Calculated properties

formula	symmetry	system	expt.	method	result
monoclinic SnSi₃C₂Ge₂	No. 6	at 20 GPa	-	DFT (r2SCAN)	lattice parameter a 4.647 Å; length of lattice vector b 2.989 Å; cell length c 7.839 Å; mass density 5.678 g/cm³; average nearest-neighbour interatomic distance 2.000 Å
tetragonal EuIn₂Si₂	No. 99	uniaxial [001] strain of +2.4%	-	DFT-PBEsol	lattice parameter a 4.359 Å; cell length c 7.290 Å; mass density 5.248 g/cm³; average nearest-neighbour interatomic distance 2.810 Å; shortest Si–neighbor distance in the first coordination shell 2.692 Å; maximum first-shell bond length around silicon 3.167 Å
In2Al3P3As2	R3m	+1.6% biaxial strain in the (0001) plane	-	DFT-PBEsol	lattice parameter a 4.110 Å; cell length c 48.99 Å; mass density 3.847 g/cm³; average nearest-neighbour interatomic distance 2.422 Å; shortest As–neighbor distance in the first coordination shell 2.492 Å; maximum first-shell bond length around arsenic 2.633 Å
monoclinic Ti₅Te₂Se₂	No. 12	biaxial ε∥ = -1.2%, (100) plane	-	DFT-PBEsol	lattice parameter a 13.78 Å; length of lattice vector b 3.497 Å; cell length c 9.434 Å; mass density 6.462 g/cm³; average nearest-neighbour interatomic distance 2.609 Å; shortest Te–neighbor distance in the first coordination shell 2.750 Å
rhombohedral sodium bismuth sulfide	No. 166	biaxial ε∥ = -0.8%, (0001) plane	-	DFT-PBEsol	lattice parameter a 3.981 Å; cell length c 20.30 Å; mass density 5.293 g/cm³; average nearest-neighbour interatomic distance 2.833 Å; shortest S–neighbor distance in the first coordination shell 2.812 Å; maximum first-shell bond length around sulfur 2.897 Å
monoclinic Sn₆SSe₂Te₃	No. 12	biaxial ε∥ = +1%, (001) plane	-	DFT-PBEsol	lattice parameter a 7.538 Å; length of lattice vector b 13.06 Å; cell length c 7.353 Å; mass density 6.276 g/cm³; average nearest-neighbour interatomic distance 2.983 Å; shortest Se–neighbor distance in the first coordination shell 2.987 Å
monoclinic GeSiN₂O	No. 8	-	-	DFT-PBEsol	lattice parameter a 5.637 Å; length of lattice vector b 9.112 Å; cell length c 4.993 Å; mass density 3.748 g/cm³; average nearest-neighbour interatomic distance 1.712 Å; β angle of the conventional unit cell 90.50 deg
glaserite-type K₃NaSe₂O₈	No. 164	-	a = 5.906, c = 7.552 Å (diffraction)	DFT (r2SCAN)	lattice parameter a 5.840 Å; cell length c 7.478 Å; mass density 3.204 g/cm³; average nearest-neighbour interatomic distance 1.914 Å; shortest Na–neighbor distance in the first coordination shell 2.354 Å; maximum first-shell bond length around sodium 2.354 Å
cubic SmNi₄As₁₂	No. 204	-	-	DFT-PBE	lattice parameter a 8.502 Å
BaPbTeSe	R3m	+0.5% uniaxial strain along [0001]	-	DFT-PBE	lattice parameter a 4.691 Å; cell length c 23.07 Å; mass density 6.246 g/cm³; average nearest-neighbour interatomic distance 3.253 Å; shortest Pb–neighbor distance in the first coordination shell 3.241 Å; maximum first-shell bond length around lead 3.270 Å
orthorhombic perovskite BTO	-	uniaxial [010] strain of +3%	BaTiO3 (Amm2): a = 3.981, b = 5.671, c = 5.69 Å (diffraction, on the paper's own axes); unstrained BaTiO3 (P4mm): density = 6.08 g/cm³	DFT-PBE	lattice parameter a 3.926 Å; length of lattice vector b 5.982 Å; cell length c 5.924 Å; mass density 5.567 g/cm³; average nearest-neighbour interatomic distance 2.054 Å; shortest Ba–neighbor distance in the first coordination shell 2.769 Å
HfMoN2	P-6m2	+0.75% biaxial strain in the (0001) plane	-	DFT-PBEsol	lattice parameter a 3.000 Å; cell length c 5.480 Å; mass density 11.76 g/cm³; average nearest-neighbour interatomic distance 2.187 Å; shortest Hf–neighbor distance in the first coordination shell 2.254 Å; maximum first-shell bond length around hafnium 2.254 Å
rock-salt ZrC	Fm-3m	-	a = 4.689 Å (NaCl type), density = 6.56 g/cm³ (cubic, theoretical)	DFT-PBEsol	lattice parameter a 4.672 Å; mass density 6.726 g/cm³; average nearest-neighbour interatomic distance 2.336 Å
orthorhombic TiNb₃Ru₄	No. 65	uniaxial [100] strain of +1%	-	DFT-PBE	lattice parameter a 6.746 Å; length of lattice vector b 12.10 Å; cell length c 3.060 Å; mass density 9.719 g/cm³; average nearest-neighbour interatomic distance 2.685 Å; shortest Nb–neighbor distance in the first coordination shell 2.750 Å
orthorhombic Ti₂N₂O	No. 36	uniaxial [100] strain of +0.5%	-	DFT-PBEsol	lattice parameter a 10.07 Å; length of lattice vector b 5.964 Å; cell length c 5.413 Å; mass density 2.856 g/cm³; average nearest-neighbour interatomic distance 1.843 Å; shortest O–neighbor distance in the first coordination shell 1.812 Å
monoclinic CoNiGeSi	No. 6	-	-	DFT (LDA)	lattice parameter a 5.194 Å; length of lattice vector b 3.204 Å; cell length c 11.53 Å; mass density 7.558 g/cm³; average nearest-neighbour interatomic distance 2.266 Å; β angle of the conventional unit cell 90.18 deg
trigonal InGaAl₂Sb₄	No. 156	biaxial ε∥ = -2%, (0001) plane	-	DFT-PBEsol	lattice parameter a 4.316 Å; cell length c 14.64 Å; mass density 5.103 g/cm³; average nearest-neighbour interatomic distance 2.659 Å; shortest Sb–neighbor distance in the first coordination shell 2.640 Å; maximum first-shell bond length around antimony 2.805 Å
monoclinic SiGe₅N₈	No. 9	biaxial ε∥ = -2.4%, (001) plane	-	DFT-PBEsol	lattice parameter a 7.966 Å; length of lattice vector b 13.73 Å; cell length c 5.996 Å; mass density 5.098 g/cm³; average nearest-neighbour interatomic distance 1.784 Å; shortest Si–neighbor distance in the first coordination shell 1.711 Å
ZrSnSe4	Imma	+2% biaxial strain in the (100) plane	-	DFT-PBE	lattice parameter a 7.523 Å; length of lattice vector b 7.955 Å; cell length c 11.44 Å; mass density 5.103 g/cm³; average nearest-neighbour interatomic distance 2.729 Å; shortest Se–neighbor distance in the first coordination shell 2.700 Å
rhombohedral Li₂TaNbO₆	No. 146	-	-	DFT-PBE	lattice parameter a 5.250 Å; cell length c 14.45 Å; mass density 5.541 g/cm³; average nearest-neighbour interatomic distance 1.960 Å; shortest O–neighbor distance in the first coordination shell 1.901 Å; maximum first-shell bond length around oxygen 2.337 Å
monoclinic CoNi₂Cu	No. 10	biaxial ε∥ = -3.6%, (010) plane	-	DFT-PBEsol	lattice parameter a 4.142 Å; length of lattice vector b 2.519 Å; cell length c 4.161 Å; mass density 9.798 g/cm³; average nearest-neighbour interatomic distance 2.364 Å; shortest Ni–neighbor distance in the first coordination shell 2.364 Å
tetragonal HfZr₂TiO₈	No. 121	uniaxial [110] strain of +1%	-	DFT (r2SCAN)	lattice parameter a 5.030 Å; cell length c 10.40 Å; mass density 6.773 g/cm³; average nearest-neighbour interatomic distance 1.980 Å; shortest Ti–neighbor distance in the first coordination shell 1.847 Å; maximum first-shell bond length around titanium 1.870 Å
tetragonal BaSnO₂	No. 99	-	-	DFT-PBEsol	lattice parameter a 4.240 Å; cell length c 3.985 Å; mass density 6.677 g/cm³; average nearest-neighbour interatomic distance 2.316 Å
YAlO3	R-3	at 4.5 GPa	YAlO3 (orthorhombic, Pnma): density = 5.35 g/cm³ (single crystal, undoped)	DFT-PBEsol	lattice parameter a 5.169 Å; cell length c 14.16 Å; mass density 4.982 g/cm³; average nearest-neighbour interatomic distance 1.951 Å; average nearest-neighbor distance at the 3-coordinate Y site 2.154 Å
monoclinic V₇FeAg₄O₁₆	No. 6	-	-	PBE+U	lattice parameter a 9.366 Å; length of lattice vector b 3.049 Å; cell length c 10.91 Å; β angle of the conventional unit cell 90.10 deg
rhombohedral Ga₅AlN₆	No. 146	uniaxial [0001] strain of -1.6%	-	DFT-PBE	lattice parameter a 5.564 Å; cell length c 15.38 Å; mass density 5.552 g/cm³; average nearest-neighbour interatomic distance 1.934 Å; shortest Al–neighbor distance in the first coordination shell 1.903 Å; maximum first-shell bond length around aluminum 1.904 Å
WC-type tungsten mononitride	-	biaxial ε∥ = -1.6%, (0001) plane	unstrained WN (hP2, P-6m2): a = 2.9 Å; unstrained WN (hexagonal, P-6m2): density = 15940 kg/m³	DFT-PBEsol	lattice parameter a 2.797 Å; cell length c 2.918 Å; mass density 16.61 g/cm³; average nearest-neighbour interatomic distance 2.177 Å; shortest W–neighbor distance in the first coordination shell 2.177 Å; maximum first-shell bond length around tungsten 2.177 Å
rhombohedral Au₄InAg	No. 146	biaxial ε∥ = -1%, (0001) plane	-	DFT-PBEsol	lattice parameter a 4.993 Å; cell length c 14.58 Å; mass density 15.99 g/cm³; average nearest-neighbour interatomic distance 2.874 Å; shortest In–neighbor distance in the first coordination shell 2.883 Å; maximum first-shell bond length around indium 2.958 Å
orthorhombic GaAlN₂	No. 31	uniaxial [100] strain of +2.4%	-	DFT-PBE	lattice parameter a 3.248 Å; length of lattice vector b 5.454 Å; cell length c 5.115 Å; mass density 4.571 g/cm³; average nearest-neighbour interatomic distance 1.922 Å; shortest Al–neighbor distance in the first coordination shell 1.898 Å
cubic ScRuGa₂	No. 225	-	-	DFT (r2SCAN)	lattice parameter a 6.252 Å; mass density 7.758 g/cm³; average nearest-neighbour interatomic distance 2.707 Å
orthorhombic gadolinium scandate	No. 62	-	a = 5.481, c = 7.929 Å (orthorhombic perovskite, Pbnm setting, on the paper's own axes), density = 6.638 g/cm³ (perovskite, from unit-cell volume)	DFT-PBE	lattice parameter a 5.783 Å; length of lattice vector b 8.025 Å; cell length c 5.517 Å; mass density 6.491 g/cm³; average nearest-neighbour interatomic distance 2.143 Å; shortest Sc–neighbor distance in the first coordination shell 2.101 Å
In3GaSe2S2	R3m	+2.4% biaxial strain in the (0001) plane	-	r2SCAN+D3(BJ)	lattice parameter a 3.962 Å; cell length c 48.35 Å; mass density 4.822 g/cm³; average nearest-neighbour interatomic distance 2.564 Å; shortest Ga–neighbor distance in the first coordination shell 2.456 Å; maximum first-shell bond length around gallium 2.625 Å